According to HSE06, MgGeN2 in R-3m (-0.5% uniaxial strain along [1-100]) has a calculated lowest direct band-gap energy E_dir of 4.379 eV, an elastic strain energy of 0.321 meV/atom and a tension-positive uniaxial stress of -2.213 GPa. Measurements on MgGeN2 (Pna21) find a band gap of 4.28 eV (film, optical transmittance).

According to HSE06, Hg2Mg3S4Se in R3m (on the lattice of Pb2Mg3S4Se) has a calculated lowest direct band-gap energy E_dir of 1.067 eV.

At the HSE06 level, Cd2Li2PSb in R3m, no. 160 shows a calculated lowest direct band-gap energy E_dir of 0.449 eV.

At the B3LYP level, Cd4ZnHgTe6 in P1 shows a calculated lowest direct band-gap energy E_dir of 1.544 eV.

At the HSE06+D3(BJ) level, C4H4GaI3N2 in P-1, no. 2 (-3.6% biaxial strain in the (010) plane) shows a calculated lowest direct band-gap energy E_dir of 3.227 eV.

At the HSEsol level, Ca2O4Ti in P4_122, no. 91 shows a calculated lowest direct band-gap energy E_dir of 4.868 eV.

According to HSE12s, LuScH4F2 in I4/mmm has a calculated lowest direct band-gap energy E_dir of 4.002 eV.

At the r2SCAN level, IOTl in Pmmn, no. 59 shows a calculated lowest direct band-gap energy E_dir of 0.362 eV.

At the revTPSS level, ClH3Sn in Cmc2_1, no. 36 shows a calculated lowest direct band-gap energy E_dir of 4.998 eV.

According to r2SCAN, AsBa2Ge2P3 in C2, no. 5 (+0.8% uniaxial strain along [001]) has a calculated lowest direct band-gap energy E_dir of 1.002 eV.

At the optB86b-vdW level, C5FeO5 in C2/c (at 8 GPa) shows a calculated lowest direct band-gap energy E_dir of 3.423 eV.

At the MN12-SX level, C2H2Cl4 in P21/c (at 2 GPa) shows a calculated lowest direct band-gap energy E_dir of 6.650 eV.

At the HSE06 level, BBaBiS4 in C2/m, no. 12 shows a calculated lowest direct band-gap energy E_dir of 2.946 eV. Measurements on it find a band gap of 2.34 eV (experimental value quoted from Geng et al.).

According to GW (G0W0 from LDA), Al3P2As in P3m1 (at 2 GPa) has a calculated lowest direct band-gap energy E_dir of 2.994 eV.

At the HSE06 level, C6N6NiZn in Fm-3m, no. 225 shows a calculated lowest direct band-gap energy E_dir of 5.226 eV and a hole conductivity effective mass (directional harmonic mean) of 1.330 mₑ.

According to HSE06, FeC4O4 in Ibam (+2% uniaxial strain along [100], other dimensions held) has a calculated lowest direct band-gap energy E_dir of 3.105 eV.